K2PtC2 (P-3m1): calculated and measured properties

Highest zone-center phonon (calculated without LO-TO splitting): calculated: PBE 1782 cm⁻¹; LDA 1817 cm⁻¹; WC 1799 cm⁻¹; PET-OMat-S (machine-learned potential) 1826 cm⁻¹; r2SCAN 1831 cm⁻¹; CHGNet 0.3.0 (machine-learned potential) 1726 cm⁻¹; PBEsol 1795 cm⁻¹; optB88-vdW 1803 cm⁻¹; PET-OMAD-S (machine-learned potential) 1790 cm⁻¹ | measured: 1840 cm⁻¹ (powder, Raman)
Lattice constant c: calculated: PBE 5.221 Å; r2SCAN 5.198 Å; HSE06 5.213 Å; PBEsol 5.183 Å | measured: 5.227 Å (4 K, neutron powder diffraction)
Lattice constant a: calculated: HSE06 5.178 Å; r2SCAN 5.134 Å; PBEsol 5.11 Å; PBE 5.214 Å | measured: 5.094 Å (4 K, neutron powder diffraction); 5.123 Å (298 K, neutron powder diffraction)